Computed values

tetragonal NiK2O2 (I4/mmm, #139), -1.2% equibiaxial strain in (001); GGA-PBEsol; volume: 19.0 Å³ per atom [lab value: unstrained NiK2O2 (I4/mmm): volume = 20.06 Å³/atom (diffraction)]
Rb2TaNbO6 (P4/mmm); GGA-PBEsol; shear modulus (Hill average): 127.7 GPa; Young's modulus (Hill average): 314.3 GPa; elastic constant C11: 414.7 GPa; elastic constant C12: 84.31 GPa; elastic constant C13: 84.21 GPa
hexagonal Ba2Ag2PBi (P-6m2, #187); GGA-PBEsol; density: 7.055 g/cm³; mean distance to the nearest neighbour: 2.955 Å; lattice constant a: 4.708 Å; mean distance from the Bi site to its 3 nearest neighbours: 2.718 Å
monoclinic Ga2SbAs (C2/m, #12); GGA-PBEsol; volume: 25.8 Å³ per atom
tetragonal AlGa2P3 (I-4m2, #119), +1.5% equibiaxial strain in (001); GGA-PBEsol (remark: without LO-TO splitting); top optical phonon: 433 cm⁻¹
W3Mo5N8 (C2/m), +1% uniaxial strain along [001]; PET-OMat-S (machine-learned potential); energy relative to the unstrained cell: 1.489 meV/atom; uniaxial stress, positive in tension: 4.494 GPa
tetragonal In4PSb3 (P-4m2, #115); WC; elastic constant C44: 28.32 GPa; Poisson's ratio (Hill average): 0.297; Vickers hardness (empirical estimate): 3.351 GPa; longitudinal speed of sound in a polycrystal: 3.749 km/s; transverse speed of sound in a polycrystal: 2.015 km/s; elastic Debye temperature: 209.9 K
orthorhombic AlB3N2P2 (Pmm2, #25); PBE+D3(BJ); hole mass (harmonic mean over directions): 0.350 m_e
monoclinic CoMnSb2As2 (Pm, #6); DFT-LDA (remark: doubtful); volume: 17.3 Å³ per atom
MgGeO3 ilmenite; r²SCAN; mean electron mass: 0.36 electron masses
rhombohedral Zr3Si3N8 (R-3m, #166); GGA-PBEsol; density: 5.144 g/cm³; mean distance to the nearest neighbour: 1.971 Å; lattice constant a: 5.879 Å; lattice constant c: 15.20 Å; mean distance from the Zr site to its first shell of neighbours: 2.100 Å
trigonal ZrTi2S6 (P-3m1, #164); r²SCAN; hole mass (harmonic mean over directions): 0.611 m_e
InGaTe2 (P4/mmm); MACE-MPA-0 (machine-learned potential); elastic constant C44: 15.51 GPa; Poisson's ratio (Hill average): 0.310; longitudinal speed of sound in a polycrystal: 3.287 km/s; transverse speed of sound in a polycrystal: 1.725 km/s; elastic Debye temperature: 188.1 K
trigonal Sc3C2F (P-3m1, #164); GGA-PBEsol; volume: 12.9 Å³ per atom
WMoCo5Ir (Amm2); BLYP (remark: doubtful: it includes the strain energy of another functional's geometry); energy of formation: -0.08 eV per atom
Cr3Si-type PtV3, uniaxial strain ε = +3% along [001]; DFT-LDA; density of states within about 0.2 eV of the Fermi level: 1.418 states/eV per atom